Calculated properties

dysprosium arsenide [Fm-3m, cubic] by r2SCAN+D3 → mean atomic volume 24.0 A^3/atom [experiment: volume = 24.14 Å³/atom (diffraction)]
cadmium indium sulfide [Fd-3m, cubic] by GGA-PBE → mean atomic volume 23.9 A^3/atom [experiment: volume = 22.48 Å³/atom (diffraction)]
titanium tin carbide MAX phase by PBE+D3 → mean atomic volume 14.5 A^3/atom
copper by BLYP → mean atomic volume 12.7 A^3/atom [experiment: volume = 11.81 Å³/atom (diffraction)]
CsErZnSe$_3$ [Cmcm, orthorhombic] by SCAN → mean atomic volume 29.7 A^3/atom [experiment: volume = 29.45 Å³/atom (153 K, diffraction)]
berthierite (FeSb$_2$S$_4$) [Pnma, orthorhombic] by r²SCAN → mean atomic volume 22.4 A^3/atom [experiment: volume = 21.77 Å³/atom (diffraction)]
L21 Pd$_2$TiSn by PET-OMATPES (a learned potential that was trained on r2SCAN), at its own relaxed structure and not DFT's → mean atomic volume 16.6 A^3/atom
FeSi-type cobalt monosilicide by r2SCANh → mean atomic volume 10.4 A^3/atom
perovskite rubidium cobalt fluoride by r2SCAN0 → mean atomic volume 13.8 A^3/atom
calcite calcium carbonate by AM05 → mean atomic volume 12.3 A^3/atom [experiment: volume = 12.27 Å³/atom (diffraction)]
Na$_3$WO$_4$Cl [P4/nmm, tetragonal] by optB88-vdW → mean atomic volume 16.6 A^3/atom [experiment: volume = 16.83 Å³/atom (293 K, diffraction)]
InF3 [R-3c] by MACE-MPA-0 (a learned potential that was trained on PBE), at its own relaxed structure and not DFT's → mean atomic volume 16.3 A^3/atom [experiment: volume = 15.19 Å³/atom (diffraction)]
alpha-iron sesquioxide [R-3c, rhombohedral] by PBE+U → mean atomic volume 10.4 A^3/atom [experiment: volume = 10.06 Å³/atom (diffraction)]
Cs3Cu2I5 [Pnma] by PBE+D3 → mean atomic volume 41.7 A^3/atom [experiment: volume = 42.57 Å³/atom (diffraction)]
rock-salt magnesium sulphide [Fm-3m, cubic], geometry: r2SCAN by AFQMC (remark: in a supercell of 8 atoms, carried to the infinite crystal by the RPA) → mean atomic volume 17.4 A^3/atom [experiment: volume = 17.61 Å³/atom (diffraction)]
cubic CsPbCl3 [Pm-3m] by PBE0 → mean atomic volume 37.1 A^3/atom [experiment: volume = 35.22 Å³/atom (diffraction)]